First-principles data

monoclinic Ni3Ag2IrCu9 in Cm / PBEsol / mass density: 10.48 g/cm3 / ⟨d_NN⟩: 2.499 Å / cell parameter a: 4.534 Å / b: 7.859 Å / c-axis lattice parameter: 10.39 Å / conventional-cell β: 98.35 °
CrS in P63/mmc, on the lattice of CrSe / PBEsol (remark: doubtful) / Fermi velocity averaged over the Fermi surface: 3.138 10⁵ m/s
tetragonal Nb3Pt4 in I4/mmm / PBEsol / volume: 16.2 Å³ per atom
trigonal InGa5AsSb5 in P3m1, -1.2% uniaxial deformation along [0001] / AM05 / E(ε) − E(0): 1.100 meV atom⁻¹ / uniaxial normal stress (compression negative): -0.946 GPa
ReMn2Ga in Fm-3m / r²SCAN / Fermi velocity averaged over the Fermi surface: 2.709 10⁵ m/s / Hill shear modulus: 131.6 GPa / Young's modulus (Voigt–Reuss–Hill average): 341.7 GPa / C11: 426.6 GPa / C12: 209.4 GPa / C44: 149.7 GPa
hexagonal Pb5HgS4Se2 in P-6m2 / PBEsol / volume: 31.5 Å³ per atom
trigonal In2Zn2O5 in P-3m1 / rev-vdW-DF2 / formation enthalpy: -1.46 eV/atom
tetragonal BaMn2Ge2 in I4/mmm, +2% (001) biaxial strain / WC / density of electronic states g(E) within roughly 0.2 eV on either side of the Fermi level: 0.693 states/eV per atom / DOS spin polarization near E_F: -30.96 % / maximum spin magnetic moment on a single atom: 2.305 μB [experiment: unstrained BaMn2Ge2 (I4/mmm): ordered moment 3.66 μB (for Mn, 2 K, neutron powder diffraction)]
rhombohedral NpB2C in R-3m / PBEsol+SOC (remark: doubtful) / density of electronic states g(E) within roughly 0.4 eV on either side of the Fermi level: 1.038 states/eV per atom / maximum spin magnetic moment on a single atom: 2.340 μB / magnitude of the largest atomic orbital magnetic moment: 2.115 μB [experiment: ordered moment 1.05 μB (for Np, 4 K, 237Np Mössbauer spectroscopy)]
tetragonal Y2O2Te (yttrium oxytelluride) in I4/mmm, +2% (110) biaxial strain / r²SCAN / lowest zone-centre optic mode frequency (negative when imaginary): 45.93 cm-1 / mean electronic dielectric constant ε_∞: 6.264 / n_avg (long-wavelength limit, mean over directions): 2.503
Rh4AuMg3 in I41/amd / r²SCAN / cell parameter a: 6.230 Å / c-axis lattice parameter: 12.30 Å / mass density: 9.482 g/cm3 / ⟨d_NN⟩: 2.662 Å / d_min(Au–first shell): 2.732 Å / maximum first-shell Au–neighbour separation r_max: 3.117 Å
orthorhombic Cu2GeSe2Te in Imm2 / r²SCAN / density of electronic states g(E) within roughly 0.2 eV on either side of the Fermi level: 0.049 states/eV per atom
cubic lanthanum iron oxide in Pm-3m / PBEsol+U / calculated band gap E_g: 0.00 eV
VNi2Al in P4/mmm, +2% biaxial strain in the (001) plane, other dimensions held / HISS / density of electronic states g(E) within roughly 0.2 eV on either side of the Fermi level: 0.502 states/eV per atom / Fermi velocity averaged over the Fermi surface: 4.204 10⁵ m/s / E(ε) − E(0): 12.64 meV atom⁻¹ / mean in-plane stress (negative in compression): 8.283 GPa
Li2SiF6 in P321 / r²SCAN / mass density: 2.986 g/cm3 / ⟨d_NN⟩: 1.751 Å / cell parameter a: 8.165 Å / c-axis lattice parameter: 4.506 Å / mean Si-site bond distance (CN = 6): 1.694 Å [experiment: density 2.914 g/cm³ (trigonal, X-ray density), a = 8.219, c = 4.558 Å (trigonal, X-ray diffraction)]
trigonal CuSiF6 (copper silicofluoride) in P-31c / SevenNet-l3i5 (machine-learned potential) / volume: 11.0 Å³ per atom